Within DFT (LDA), the (11-20) facet of hexagonal CdFPZn (P-6m2) (6.1 Å thick film) is found to have a calculated lowest direct bandgap of 1.352 eV.
The (11-20) surface of ScInO3 (R3c) (10.7 Å film) was studied in vdW-DF-cx, where its calculated lowest direct bandgap equals 2.420 eV.
Within RPBE, the (110) facet of zinc-blende cadmium(II) telluride (F-43m) (20.6 Å thick film) is found to have a calculated lowest direct bandgap of 1.213 eV. In experiments on bulk CdTe (zincblende, F-43m), the band gap is 1.49 eV (298 K, direct).
The (110) facet of cubic thallium monoiodide (Fm-3m) (12.6 Å thick film) was studied in DFT-PBE, where its calculated lowest direct bandgap equals 2.111 eV. When bulk TlI (Cmcm) is measured, the band gap is 2.8 eV.
A thin film exposing the (100) face of hafnium(IV) oxide (~8 Å thick, outermost O replaced by S) was studied in DFT-PBEsol, where its calculated lowest direct bandgap equals 1.520 eV.
A sheet of SnHfO3 (R-3) (2 layers) was studied in BLYP (remark: doubtful: the result may have an error that comes from the set-up or the analysis), where its calculated lowest direct bandgap equals 2.473 eV.
Within DFT-PBE, the (11-20) facet of trigonal CdSe2Zn (P3m1) (8.4 Å thick film) is found to have a calculated lowest direct bandgap of 1.698 eV. Experimentally, bulk CdSe2Zn (alloy, F-43m) has a band gap of 2.1 eV (experimental value quoted from Adachi's 2009 compilation).
A two-dimensional crystal of monoclinic Ga8SSe7 (Cm) (2 monolayers) was studied in PBE+D3(BJ), where its calculated lowest direct bandgap equals 1.575 eV.
Within PBE0@PBE, the (010) facet of orthorhombic yttrium sesquioxide (Pccn) (18.2 Å thick film) is found to have a calculated lowest direct bandgap of 4.286 eV. Experimentally, bulk Y2O3 (Ia-3) has a band gap of 5.5 eV.
A two-dimensional crystal of 3R-molybdenum(IV) selenide (R3m) (1-layer) was studied in DFT-PBE, where its calculated lowest direct bandgap equals 1.568 eV. When bulk MoSe2 (P63/mmc) is measured, the smallest direct gap is 1.55 eV (single crystal, 300 K, A exciton transition energy, exciton binding not added, piezoreflectance).
The (110) surface of NaLiCl2 (P4/mmm) (8.1 Å film) was studied in DFT (r2SCAN), where its calculated lowest direct bandgap equals 6.182 eV.
The (010) facet of polar orthorhombic zirconium(IV) oxide (10.2 Å thick film) was studied in DFT-PBE, where its calculated lowest direct bandgap equals 3.321 eV. Measurements on bulk ZrO2 (monoclinic, P21/c) find a smallest direct gap of 5.3 eV (electron energy loss spectroscopy).
The (110) facet of tetragonal hafnium zirconate (I41/a) (3.6 Å thick film) was studied in HSE06@PBE, where its calculated lowest direct bandgap equals 5.649 eV.
Within PBEsol+D3(BJ), Zn2PBr (P3m1) (remark: doubtful: the gap is so narrow that the bands may be crossed or inverted) is found to have a calculated lowest direct bandgap of 0.032 eV.
The (100) surface of Ga5P2As3 (Imm2) (7.9 Å film) was studied in DFT-PBEsol (remark: doubtful: the k-points may have missed a band edge, or a crossing of bands), where its calculated lowest direct bandgap equals 1.016 eV. In experiments on bulk GaAs0.6P0.4 (alloy, F-43m), the band gap is 1.91 eV (300 K).
The (11-20) facet of rhombohedral CdPbSSe (R3m) (4.0 Å thick film) was studied in DFT (r2SCAN), where its calculated lowest direct bandgap equals 2.547 eV.